Computed values

## InGaAl2P4 (P3m1), +1.5% biaxial strain in the (0001) plane
GW (G0W0 from PBE) results
computed smallest direct gap: 1.738 eV

## YIn<sub>4</sub>N<sub>5</sub> (I4/m), +0.75% (001) biaxial strain
LDA results
computed smallest direct gap: 0.625 eV

## alpha-GaPO<sub>4</sub> (P3<sub>1</sub>21)
HSE03 results
computed smallest direct gap: 6.183 eV
observed: band gap = 7.1 eV

## GeSiO<sub>4</sub> (P321), under 3 GPa
HSE06@PBE results
computed smallest direct gap: 6.119 eV

## rock-salt CsH (Fm-3m)
GW (G0W0 from PBE) results
computed smallest direct gap: 4.185 eV
observed: band gap = 4.4 eV (at zero pressure)

## Mo<sub>2</sub>Se<sub>3</sub>Te (P3m1), -1% (0001) biaxial strain
HSE06 results
computed smallest direct gap: 1.704 eV
observed: Mo2Se3Te (alloy, P63/mmc): optical gap = 1.42 eV (1 layer, photoluminescence peak)

## Cs<sub>2</sub>PbSnCl<sub>6</sub> (P4/mmm)
PBE results
computed smallest direct gap: 1.468 eV

## TiGeSi<sub>4</sub>N<sub>8</sub> (F-43m)
PBE results
computed smallest direct gap: 3.078 eV

## hexagonal LiO (P63/mmc), +1.6% uniaxial strain along [11-20]
GLLB-SC results
computed smallest direct gap: 4.229 eV
observed: unstrained LiO (P63/mmc): optical gap = 3.0 eV (powder, 295 K, UV/Vis diffuse reflectance)

## LaYIn2O6 (P4/mmm)
HSEsol results
computed smallest direct gap: 4.086 eV

## Sn<sub>3</sub>GeSi<sub>2</sub>N<sub>8</sub> (Imm2), [001]–[010] shear strain: +3.38%
HSE06@PBE results
computed smallest direct gap: 1.993 eV

## CdSiO<sub>3</sub> (Pmn2<sub>1</sub>), lattice parameters set to ZnSiO<sub>3</sub> values
HSE06 results
computed smallest direct gap: 3.243 eV
observed: unstrained CdSiO3 (P21/c): band gap = 5.1 eV (powder, 10 K, synchrotron UV-VUV luminescence excitation edge)

## Sn2ZrTiO6 (Pmm2)
LAK results
computed smallest direct gap: 1.889 eV

## Si<sub>3</sub>Ge<sub>3</sub>N<sub>8</sub> (C2)
HSE06@PBE results
computed smallest direct gap: 4.652 eV

## In<sub>5</sub>PAs<sub>4</sub> (I-4m2)
HSE06 results
computed smallest direct gap: 0.532 eV

## Ge3Si (R3m)
r²SCAN results
computed smallest direct gap: 0.700 eV